Computed values

GeBi$_2$SeTe$_3$ in R3m, No. 160 was studied in ωB97X (remark: doubtful), where its calculated minimum direct energy gap equals 4.166 eV. TaNO in C2/m (-3% uniaxial strain along [001]) was studied in WC, where its calculated energy band gap equals 2.19 eV. When unstrained TaNO (C2/m) is measured, the band gap is 2.03 eV (powder, optical). Within GGA-PBEsol, Hf2ZrTi6CN2 in Cm is found to have a density of states within about 0.4 eV of the Fermi energy of 0.676 states/eV per atom, a Voigt–Reuss–Hill shear modulus of 87.65 GPa, a VRH Young's modulus of 219.6 GPa, a maximum phonon frequency at Γ (simulation cell) of 682.1 1/cm, an E$_{mix}$ (ref. Zr$_3$Ti$_6$CN$_2$ and Hf$_3$Ti$_6$CN$_2$, both C2/m) of 1.234 meV per atom and a ν (Hill average) of 0.253. γ-InSe in R3m (at 4.5 GPa) was studied in GW (G0W0 from PBEsol), where its calculated energy band gap equals 1.21 eV. As measured, InSe (R3m) at ambient pressure has a band gap of 1.35 eV (at an unstated temperature, from exciton peaks in transmission). TaTe4 in P4/mcc (+1.6% uniaxial strain along [001], other dimensions held) was studied in GGA-PBEsol, where its frequency of the lowest Γ-point optical mode (negative values denote imaginary frequencies) equals 30.68 1/cm. Rh$_2$AlB$_2$ in I4/mmm, No. 139 was studied in MACE-MPA-0 (machine-learned potential), where its E$_{form}$ equals -0.44 eV per atom. Within GGA-PBEsol, SrSnNb2O8 in C2/m (remark: without LO-TO splitting) is found to have a highest-frequency Γ mode without LO–TO splitting of 896 1/cm. Co$_4$Pt in I4/m, No. 87 was studied in optB88-vdW, where its magnetic moment per atom equals 1.38 μB/atom. Within GGA-PBEsol, Cs$_2$TaF$_4$ in Fmmm, No. 69 (remark: doubtful: it relaxed to a cell whose proportions differ from the given one's by over 8%) is found to have an E$_{form}$ of -2.10 eV per atom. SnPb$_3$CGe$_3$ in P3m1, No. 156 was studied in GGA-PBEsol, where its frequency of the lowest Γ-point optical mode (negative values denote imaginary frequencies) equals 20.61 1/cm. ordered Si$_{0.5}$Ge$_{0.5}$ in P6$_3$mc, No. 186 (+0.5% biaxial strain parallel to (10$\bar{1}$0)) was studied in GGA-PBEsol, where its calculated energy band gap equals 0.35 eV. When Si0.5Ge0.5 (alloy, amorphous) is measured, the optical gap is 1.43 eV (film, hydrogenated a-Si,Ge:H, about 50 at.% Ge, magnetron sputtered, Tauc plot). Within GGA-PBEsol, BaAuSn$_3$ in I4mm, No. 107 is found to have a volume of 27.8 Å^3/atom. When BaAuSn3 (I4mm) is measured, the volume is 27.75 Å³/atom (293 K, diffraction). V5Mo2 in I4/mmm was studied in PET-OMAD-S (machine-learned potential), where its Voigt–Reuss–Hill shear modulus equals 25.57 GPa, its VRH Young's modulus equals 73.42 GPa, its elastic stiffness c11 equals 285.7 GPa, its elastic stiffness c12 equals 142.6 GPa, its elastic stiffness c13 equals 144.8 GPa and its elastic stiffness c33 equals 281.2 GPa. Within HSE, AuAlS$_2$ in P2/c, No. 13 is found to have a d$_{min}$(S–first shell) of 2.336 Å and a distance from sulfur to the furthest atom in its first coordination sphere of 2.482 Å. Within GGA-PBEsol, ordered Si$_{0.1}$Ge$_{0.9}$ in I$\bar{4}$m2, No. 119 (remark: without LO-TO splitting) is found to have a highest-frequency Γ mode without LO–TO splitting of 388 1/cm. chalcopyrite CuInS2 in I-42d (-3% biaxial strain in the (100) plane, other dimensions held) was studied in WC, where its strain-induced change in total energy equals 21.49 meV per atom and its mean in-plane stress (negative in compression) equals -5.658 GPa. Within MACE-MPA-0 (machine-learned potential), KCuO in I4/mmm (remark: without LO-TO splitting) is found to have a highest-frequency Γ mode without LO–TO splitting of 580 1/cm. Within r²SCAN, SrAg$_2$SiS$_3$Se in P1, No. 1 is found to have a hole eff. mass (directional harmonic avg.) of 0.408 mₑ. Na$_2$YSbSe$_4$ in P2/m, No. 10 was studied in GGA-PBEsol, where its hole eff. mass (directional harmonic avg.) equals 0.378 mₑ, its Voigt–Reuss–Hill shear modulus equals 24.44 GPa, its VRH Young's modulus equals 60.94 GPa, its ν (Hill average) equals 0.247 and its polycrystalline longitudinal sound velocity equals 3.923 km s⁻¹. Within DFT-LDA, CaLaYAg in P4mm (remark: doubtful) is found to have a mean Fermi speed of 2.678 10⁵ m/s. Within PBEsol+DMFT, MgV$_2$O$_6$ in C2/m, No. 12 (uniaxially strained by -3.6% along [100]) is found to have a maximum dynamically screened moment of a d shell in the paramagnetic state of 0.061 Bohr magnetons and a largest instantaneous d-shell magnetic moment of 1.464 Bohr magnetons. ordered In$_{0.5}$Ga$_{0.5}$YN$_2$ in R3m, No. 160 (+3.6% strain along [11$\bar{2}$0], no Poisson relaxation) was studied in r²SCAN, where its frequency of the lowest Γ-point optical mode (negative values denote imaginary frequencies) equals 52.52 1/cm. Within GGA-PBEsol, Ru$_3$Pd$_3$Ge$_2$Si in Amm2, No. 38 is found to have a compression modulus of 210 GPa. Within r2SCAN+D3(BJ)-ATM, LaLuSe$_3$ in Pnma, No. 62 is found to have a static relative permittivity of 19.1.